| crystal | symmetry | system | functional | remark | result | expt. |
|---|---|---|---|---|---|---|
| Ba3Sn2TiO9 | P4/mmm | +1.6% biaxial strain in the (100) plane | rigid-ion Morse (force field) | - | volume 14 Å³ per atom | - |
| SiSn | Cm | - | r2SCAN | - | density 4.540 g/cm³; mean distance to the nearest neighbour 2.492 Å; lattice constant a 14.03 Å; lattice constant b 4.207 Å; lattice constant c 6.018 Å; β of the conventional cell 115.0 ° | - |
| CaCd2ZnO4 | P3m1 | - | PET-OMat-S (machine-learned potential) | without LO-TO splitting | highest zone-center phonon 508 cm⁻¹ | - |
| HgTe | P3221 | -2% biaxial strain in the (0001) plane | HSE06@PBE | - | computed smallest direct gap 1.184 eV | unstrained HgTe (F-43m): band gap 0 eV (a semimetal, at an unstated temperature) |
| MgZn | R-3m | - | PBEsol | - | volume 17 Å³ per atom | - |
| Hg4MgSeTe4 | I-4 | - | SevenNet-l3i5 (machine-learned potential) | - | lowest optical phonon at the zone centre (negative if imaginary) 18.90 cm⁻¹ | - |
| Sr2HfSnO6 | P4/mbm | - | MACE-MPA-0 (machine-learned potential) | - | highest zone-centre vibration of the computed cell 778.2 cm⁻¹; energy relative to the I4/m order 10.54 meV/atom | - |
| Co2GaAl | P4/mmm | -0.8% biaxial strain in the (100) plane | PBE | - | density of states within about 0.2 eV of the Fermi level 0.525 states/eV per atom; mean Fermi velocity 2.543 10⁵ m/s; energy relative to the unstrained cell 1.058 meV/atom; mean in-plane stress, positive in tension -1.551 GPa | - |
| rock salt CsBr | Fm-3m | - | PBE+D3(BJ) | - | static dielectric constant 6 | CsBr (Pm-3m): static permittivity 6.67 |
| B3PAs2 | Imm2 | +0.8% biaxial strain in the (100) plane | PBEsol | - | lowest optical phonon at the zone centre (negative if imaginary) 179.8 cm⁻¹ | - |
| β-PtAl | - | - | r2SCAN+rVV10 | without LO-TO splitting | highest zone-center phonon 229 cm⁻¹ | - |
| C2SiN4 | Cc | - | PBE | - | computed band gap 1.6 eV | - |
| Au | Fm-3m | - | rSCAN | - | elastic constant C44 29.95 GPa; Poisson's ratio (Hill average) 0.436; longitudinal speed of sound in a polycrystal 3.137 km/s; transverse speed of sound in a polycrystal 1.059 km/s; elastic Debye temperature 138.0 K | C44 41.95 GPa (single crystal, 293 K, adiabatic), Poisson's ratio 0.44 (293 K), longitudinal speed of sound 3240 m/s (293 K, hard drawn), transverse speed of sound 1.2 km/s (approximate), Debye temperature 175 K (from electrical resistivity) |
| InAl3P2As2 | R3m | -0.75% biaxial strain in the (0001) plane | PBEsol | - | strain normal to the (0001) plane 0.426 % | - |
| WMo3S8 | Pmm2 | +1.5% biaxial strain in the (010) plane | MACE-MPA-0+D3(BJ) (machine-learned potential) | - | energy relative to the unstrained cell 8.469 meV/atom; mean in-plane stress, positive in tension 4.899 GPa | - |
| Mo2Te3S | - | sheet, +2.4% biaxial strain in its plane | LDA | doubtful | electron affinity 4.1 eV | - |
| Cs2FCl | R-3m | - | PBEsol | - | elastic constant C33 29.07 GPa; elastic constant C44 12.37 GPa; Poisson's ratio (Hill average) 0.316; longitudinal speed of sound in a polycrystal 2.693 km/s; transverse speed of sound in a polycrystal 1.397 km/s; elastic Debye temperature 145.6 K | - |
| Cd3B2Sn3C2 | P-6m2 | +1.6% biaxial strain in the (0001) plane | LDA | doubtful | density of states within about 0.2 eV of the Fermi level 0.238 states/eV per atom | - |
| CaPbZrNbO6 | P4mm | at 5 GPa | r2SCAN | - | lattice constant a 4.035 Å; lattice constant c 8.230 Å; density 6.537 g/cm³; mean distance to the nearest neighbour 2.095 Å; mean distance from the Ca site to its 12 nearest neighbours 2.834 Å | - |
| Cu3Zn5O8 | Amm2 | - | LDA | - | density 6.004 g/cm³; mean distance to the nearest neighbour 1.923 Å; lattice constant a 3.176 Å; lattice constant b 12.70 Å; lattice constant c 8.854 Å; mean distance from the Cu site to its 4 nearest neighbours 1.925 Å | - |
| SrSn2As2 | R-3m | -1.6% biaxial strain in the (0001) plane | PBEsol | - | lowest optical phonon at the zone centre (negative if imaginary) 64.68 cm⁻¹ | - |
| rutile HfO2 | P42/mnm | +3% biaxial strain in the (001) plane | PBE | - | lattice constant a 5.022 Å; lattice constant c 3.187 Å; density 8.697 g/cm³; mean distance to the nearest neighbour 2.109 Å; shortest distance from O to its first shell of neighbours 2.109 Å; longest distance from O to its first shell of neighbours 2.170 Å | unstrained HfO2 (phase not stated): density 10.01 g/cm³ |
| HfSi2N4 | Imma | - | GFN1-xTB (tight binding) | - | volume 10 Å³ per atom | - |
| 2H-SiC | P63mc | - | PBEsol | - | electron effective mass 0.35 electron masses | SiC (α, P63mc): electron mass 0.6 m_e (averaged effective mass) |
| HfZrO4 | P-4m2 | -1% biaxial strain in the (001) plane | PBE | - | computed band gap 4.4 eV | - |
| CdZnAsCl | P3m1 | - | PET-MAD-S 1.6 (machine-learned potential) | doubtful: it includes the strain energy of another functional's geometry | formation energy -0.6 eV per atom | - |
| Mg3SSe2 | Imm2 | - | PBEsol | - | formation energy -1.3 eV per atom | - |
| RuSi2 | Fm-3m | on the lattice of CoSi2 | RPBE+SOC | - | computed band gap 0.0 eV | - |
| LaScBr4Cl2 | Pm | -0.75% uniaxial strain along [001] | HSEsol | doubtful: the cell may not be fully relaxed | computed smallest direct gap 3.577 eV | - |
| CsCl-type HgMn | Pm-3m | -1% uniaxial strain along [001] | PBEsol | - | volume 17 Å³ per atom | unstrained HgMn (Pm-3m): volume 18.38 Å³/atom (diffraction) |
| FeNbS2Se2 | P-6m2 | - | rVV10 | - | volume 20 Å³ per atom | - |
| V3Te4 | P63/m | - | r2SCAN | - | density 6.697 g/cm³; mean distance to the nearest neighbour 2.663 Å; lattice constant a 10.33 Å; lattice constant c 3.562 Å; mean distance from the V site to its 8 nearest neighbours 2.772 Å | - |